DFT results

Calculations on orthorhombic Cu2CoI4 in Fmm2, orthorhombic ((001) biaxial strain, ε = +1.5%) with DFT-PBEsol yield a magnetic moment per atom of 0.00 μ_B/atom.
Calculations on orthorhombic tungsten(IV) oxide in Pbcn, orthorhombic (lattice fixed to that of SnO2) with hybrid DFT (HSE06) yield a theoretical band gap of 0.00 eV.
With DFT-PBEsol, we obtain for rhombohedral SrCaO2 in R-3m, rhombohedral ((0001) biaxial strain, ε = -1%) an orientationally averaged effective hole mass (harmonic average) of 0.804 m_0, an energy difference ΔE with respect to the unstrained lattice of 2.188 meV per atom and a half-trace of the in-plane stress tensor (compression negative) of -2.149 GPa.
With DFT (r2SCAN), we obtain for monoclinic Re2SiGe in P21, monoclinic a volume of 14.1 Å³ per atom.
Calculations on hexagonal HfMnC in P-62m, hexagonal with DFT (r2SCAN) yield a density of states within about 0.2 eV of the Fermi energy of 0.437 states/eV per atom.
Calculations on monoclinic GaSiGe2C3N in Pm, monoclinic with HISS+SOC yield a theoretical minimum direct band gap of 4.541 eV and an orientationally averaged effective hole mass (harmonic average) of 0.531 m_0.
With PET-OMAD-S+D3(BJ) (machine-learned potential), we obtain for C10H10Cl2HgN6O2 in P-1 (at 6 GPa) a volume of 8.6 Å³ per atom. Measurements on C10H10Cl2HgN6O2 (P-1) at ambient pressure find a volume of 11.54 Å³/atom (298 K, diffraction).
With DFT (r2SCAN), we obtain for pyrochlore-type scandium pyrosilicate ([001], [110] shear strain component = +2.25%) (remark: doubtful) an orientationally averaged effective hole mass (harmonic average) of 1.405 m_0.
Calculations on triclinic Mg6FeCoC8 in P-1, triclinic with DFT (r2SCAN) yield a theoretical band gap of 0.00 eV.
Calculations on trigonal Mg2SnS4 in P-3m1, trigonal with GLLB-SC yield an electron band mass of 0.33 m_0.
Calculations on trigonal CsLiGeF6 in P312, trigonal with DFT-PBEsol yield an enthalpy of formation of -2.78 eV atom⁻¹.
Calculations on rhombohedral Co5PdNi2 in R3m, rhombohedral with SevenNet-l3i5 (machine-learned potential) yield an enthalpy of formation of 0.04 eV atom⁻¹.